Simulation summary

PET-OMat-S (machine-learned potential) gives TiMo6Al (Pm-3) (-1.5% uniaxial strain along [111]) a cell volume per atom of 15.6 Å^3/atom.

SevenNet-0 (machine-learned potential) gives cubic PbZrO3 (Pm-3m) a cell volume per atom of 14.9 Å^3/atom. Measurements on PbZrO3 (Pbam) find a volume of 14.27 Å³/atom (100 K, diffraction).

revPBE gives a 2D form of MnS2 (remark: not the ground state) a density of states within about 0.2 eV of the Fermi energy of 0.383 states/eV per atom, a spin polarization P close to the Fermi level of -28.21 % and a largest single-site spin moment (m_max) of 2.455 μB.

GFN1-xTB (tight binding) gives In3PAs2 (P3m1) (+1.5% biaxial strain in the (0001) plane) a cell volume per atom of 28.0 Å^3/atom.